At the MACE-MPA-0 (machine-learned potential) level, monoclinic NiCoSrP2 (C2) shows an average volume per atom of 17 Å3/atom. According to r2SCAN+rVV10, NbZrSTe3 (P3m1) has an average volume per atom of 27 Å3/atom. At the r2SCAN level, tetragonal CoTiC2 (P4/nmm) shows an average volume per atom of 9 Å3/atom. At the r2SCAN+rVV10+SOC level, monoclinic ordered Zr0.5Hf0.5SeTe (P2/m) (uniaxial [100] strain of +1.5%) shows an average volume per atom of 29 Å3/atom. According to MACE-MPA-0 (machine-learned potential), W2Mo3 (C2/m) has an average volume per atom of 16 Å3/atom. At the PBEsol level, trigonal ordered In0.75Ga0.125Al0.125N (P3m1) shows an average volume per atom of 14 Å3/atom. According to r2SCAN, orthorhombic ordered Cs0.5K0.5NbO3 (Amm2) has an average volume per atom of 14 Å3/atom. At the HSE06 level, orthorhombic Al6Zn6ScY2 (Fmmm) (uniaxial [001] strain of -1.2%) shows an average volume per atom of 18 Å3/atom. At the PBEsol level, tetragonal dihafnium silicide (I4/mcm) shows an average volume per atom of 18 Å3/atom. At the r2SCAN+rVV10 level, orthorhombic C26H18N4Ni (Cmc21) (P = 4.5 GPa) shows an average volume per atom of 8 Å3/atom. When C26H18N4Ni (Cmc21) at ambient pressure is measured, the volume is 9.38 Å³/atom (150 K, diffraction). According to LDA, tetragonal FeCrNb4B4 (P4/m) has an average volume per atom of 11 Å3/atom. At the PBEsol level, cubic MgCoMn2 (F-43m) (remark: not the ground state) shows an average volume per atom of 13 Å3/atom. According to PBEsol, orthorhombic zinc metasilicate (Amm2) has an average volume per atom of 13 Å3/atom. Measurements on ZnSiO3 (C2/c) find a volume of 11.05 Å³/atom (diffraction). At the rev-vdW-DF2 level, orthorhombic SiS2 (Ibam) (+1% uniaxial strain along [001]) (remark: doubtful: it relaxed to a cell whose proportions differ from the given one's by over 8%) shows an average volume per atom of 24 Å3/atom. Measurements on unstrained SiS2 (Ibam) find a volume of 24.65 Å³/atom (diffraction). According to PBEsol, La2NiSb (Pnma) (-2% uniaxial strain along [001]) has an average volume per atom of 26 Å3/atom. At the PBEsol level, RbAuF6 (R-3) shows an average volume per atom of 16 Å3/atom. According to rVV10, OsN3O3Br (P63mc) has an average volume per atom of 19 Å3/atom. According to SevenNet-0 (machine-learned potential), Ti2W2CoPt3Si8 (C2/m) (at 4 GPa) (remark: doubtful: it relaxed to a cell whose proportions differ from the given one's by over 8%) has an average volume per atom of 14 Å3/atom. According to PBEsol, orthorhombic Sn3Pt2IrRu3Ti3 (Imm2) (uniaxial [100] strain of +1.5%) has an average volume per atom of 16 Å3/atom. At the PET-MAD-S 1.6 (machine-learned potential) level, cubic SnAlCa6O2 (Fm-3m) ((001) plane strained biaxially by -1.5%) shows an average volume per atom of 22 Å3/atom. At the PBEsol level, Zr2IrNiGe4 (Pm) (-1.5% uniaxial strain along [001]) shows an average volume per atom of 17 Å3/atom. At the r2SCAN level, monoclinic ordered Cs0.5Rb0.5Au3Se2 (Cm) shows an average volume per atom of 26 Å3/atom. At the MACE-MPA-0+D3(BJ) (machine-learned potential) level, rhombohedral lutetium sulfide (R-3m) ((0001) plane strained biaxially by +2%) shows an average volume per atom of 25 Å3/atom. At the r2SCAN level, Ca2CdH6 (I4/mmm) shows an average volume per atom of 11 Å3/atom. According to PET-MAD-S 1.6 (machine-learned potential), tetragonal silica (I4/m) has an average volume per atom of 9 Å3/atom. Measurements on SiO2 (P3221) find a volume of 12.54 Å³/atom (diffraction). According to WC, AgAuSn (F-43m) has an average volume per atom of 22 Å3/atom. According to HSE06, tetragonal Al6MoNb (P4/mmm) (uniaxial [001] strain of -4.5%) has an average volume per atom of 15 Å3/atom. According to r2SCAN, trigonal Zn2BeSeTe2 (P3m1) has an average volume per atom of 24 Å3/atom. According to PBEsol, orthorhombic GaYSc3N5 (Imm2) has an average volume per atom of 12 Å3/atom. According to PET-OMat-S (machine-learned potential), orthorhombic CrIrSc2O8 (Cmmm) has an average volume per atom of 12 Å3/atom. According to PBEsol, trigonal neptunium trihydride (P-3m1) ((0001) plane strained biaxially by +3.6%) has an average volume per atom of 10 Å3/atom. At the optB88-vdW level, trigonal Bi2CF2 (P-3m1) shows an average volume per atom of 18 Å3/atom.